{"compound": "In2Ga3As4Sb", "space_group": "R3m", "method": "hybrid DFT (HSE06)", "computed band gap [eV]": 0.3}
{"compound": "PbSiGe2", "space_group": "R3m", "system": "neutral Pb vacancy, 28-atom cell", "method": "DFT-PBE", "density of states within about 0.4 eV of the Fermi level [states/eV per atom]": 0.293}
{"compound": "(111)-oriented AgCo3 surface", "space_group": "Pm-3m", "system": "6.4 Å slab", "method": "EAM (force field)", "surface energy [J/m2]": 1.5}
{"compound": "ZnGa2Se4", "space_group": "I-4", "system": "Ge substituting for Ga (site 2 of 2), under +3% of biaxial strain in the (001) plane, 10% Ge", "method": "DFT-PBE", "lattice constant a [Å]": 5.799, "lattice constant c [Å]": 10.82, "mean distance from the doped site to its 4 nearest neighbours [Å]": 2.559, "change in volume per atom [%]": 0.522}
{"compound": "(100)-oriented ThCr2Si2-type LaPd2As2 surface", "system": "12.7 Å slab", "method": "RPBE", "density of states within about 0.2 eV of the Fermi level [states/eV per atom]": 0.380}
{"compound": "NbSi2C3", "space_group": "P3m1", "system": "neutral Si vacancy (site 1 of 2), 24-atom cell, from the pure elements", "method": "BLYP", "formation energy [eV]": 4.6}
{"compound": "CrNbS2Se2", "space_group": "P2/m", "method": "MACE-MPA-0 (machine-learned potential)", "remark": "doubtful: it includes the strain energy of another functional's geometry", "formation energy [eV/atom]": -0.7}
{"compound": "BaAu5", "space_group": "P6/mmm", "method": "PET-OMAD-S (machine-learned potential)", "volume [Å³/atom]": 22, "observed": "volume = 21.23 Å³/atom (diffraction)"}
{"compound": "BiSbSeTe2", "system": "neutral antimony vacancy (V(Sb)) in a sheet, 20-atom supercell", "method": "hybrid DFT (HSE06)", "remark": "doubtful: the cell, or its vacuum, may be too small for this result", "computed widest gap near the Fermi level [eV]": 0.948, "largest spin moment on one atom [μB]": 0.058}
{"compound": "ZnPt", "system": "slab model of the (001) surface, around 7 angstroms thick, outermost platinum swapped out for cadmium", "method": "DFT-PBE", "remark": "doubtful", "density of states within about 0.2 eV of the Fermi level [states/eV per atom]": 0.484}
{"compound": "PdAuSn8", "space_group": "C222", "method": "PET-MAD-S 1.6 (machine-learned potential)", "remark": "without LO-TO splitting", "highest zone-center phonon frequency [cm-1]": 141}
{"compound": "SrCo2As2", "space_group": "I4/mmm", "system": "(101) surface, 11.1 Å film", "method": "DFT-PBE", "density of states within about 0.2 eV of the Fermi level [states/eV per atom]": 0.833}
{"compound": "HfZrO4", "space_group": "Cmmm", "method": "DFT-PBEsol", "computed smallest direct gap [eV]": 3.661}
{"compound": "L21 Co2FeSi", "method": "DFT-PBEsol", "lattice constant a [Å]": 5.549, "observed": "a = 5.64 Å (298 K)"}
{"compound": "(010)-oriented Lu2InAl2As surface", "space_group": "Amm2", "system": "6.3 Å slab", "method": "DFT-PBE", "surface energy [J/m2]": 0.9}
{"compound": "ordered HfSe1.5Te0.5", "space_group": "P3m1", "method": "PBE+D3(BJ)", "density of states within about 0.4 eV of the Fermi level [states/eV per atom]": 0.173}
{"compound": "HfSSe", "space_group": "P-6m2", "system": "Te substituting for Se, 1 in 8", "method": "r2SCAN+rVV10", "remark": "doubtful: it includes the strain energy of another functional's geometry", "substitution energy [eV]": 0.9}
{"compound": "karrooite (MgTi2O5)", "space_group": "Cmcm", "system": "(001) surface, 10.0 Å film", "method": "DFT-PBEsol", "electron affinity [eV]": 3.9}
{"compound": "(110)-oriented HP3-SiS2 surface", "system": "13.3 Å slab", "method": "DFT (r2SCAN)", "ionization energy [eV]": 7.0}
{"compound": "Th3ScAs4", "space_group": "Pm-3m", "method": "LDA (VWN)", "density of states within about 0.4 eV of the Fermi level [states/eV per atom]": 0.613}
{"compound": "(11-20)-oriented ordered Ta0.5Nb0.5N surface", "space_group": "P-6m2", "system": "8.8 Å slab", "method": "DFT-PBEsol", "density of states within about 0.2 eV of the Fermi level [states/eV per atom]": 0.487}
{"compound": "CuSnO2", "space_group": "P4mm", "system": "freestanding sheet, number of layers: 3", "method": "LDA+U", "remark": "doubtful", "work function [eV]": 5.3}
{"compound": "(0001)-oriented Cu3Sn surface", "space_group": "P63/mmc", "system": "8.4 Å slab", "method": "DFT-PBEsol", "remark": "doubtful: the k-mesh, or the interpolation on it, may be too coarse", "work function [eV]": 4.6}
{"compound": "Zr2FeB2", "space_group": "P4/mbm", "system": "carbon-on-boron substitution (C(B)), 25% C substitution", "method": "DFT (r2SCAN)", "density of states within about 0.4 eV of the Fermi level [states/eV per atom]": 0.506, "spin polarisation near the Fermi level [%]": 14.20, "net spin moment of the cell [μB]": 2.54, "largest spin moment on one atom [μB]": 1.850}
{"compound": "CuGaTe2", "space_group": "R-3m", "system": "(11-20) surface, 8.1 Å film", "method": "DFT-PBE", "mean distance to the nearest neighbour [Å]": 2.670, "distance between the film's outermost nuclei [Å]": 6.219, "shortest distance between two atoms [Å]": 2.618}
{"compound": "Bi7Sb", "space_group": "R3m", "system": "germanium-on-bismuth substitution (Ge(Bi)) (site 2 of 3), 3.57% Ge substitution", "method": "DFT-PBE", "lattice constant a [Å]": 9.024, "lattice constant c [Å]": 12.28, "mean distance from the doped site to its 3 nearest neighbours [Å]": 2.881, "change in volume per atom [%]": -0.853}
{"compound": "Sb2Te3", "space_group": "R-3m", "system": "freestanding sheet, number of layers: 2", "method": "PBE+D3(BJ)", "electron affinity [eV]": 4.3}
{"compound": "CuCr4AlTe8", "space_group": "I-4m2", "method": "HSEsol", "largest spin moment on one atom [μB]": 3.252}
{"compound": "ordered Sc0.8Al0.2N", "space_group": "R-3m", "system": "neutral lithium at an interstitial site (Li(i)), 40-atom supercell, referenced to the pure elements", "method": "DFT-PBE", "formation energy [eV]": 2.0}
{"compound": "W2TiSnS8", "space_group": "C2/m", "method": "DFT (r2SCAN)", "formation energy [eV/atom]": -0.8}
{"compound": "CoAu", "space_group": "P4/mmm", "method": "WC", "density of states within about 0.2 eV of the Fermi level [states/eV per atom]": 1.256, "mean Fermi velocity [10⁵ m/s]": 2.917, "spin polarisation near the Fermi level [%]": -73.91, "largest spin moment on one atom [μB]": 1.789}
{"compound": "Ba3SnTi2O9", "space_group": "Cmm2", "system": "neutral barium vacancy (V(Ba)) (site 2 of 2), 30-atom supercell", "method": "DFT-PBEsol", "mean outward shift of the defect site's first shell of neighbours [Å]": 0.071, "largest shift of a host atom [Å]": 0.103}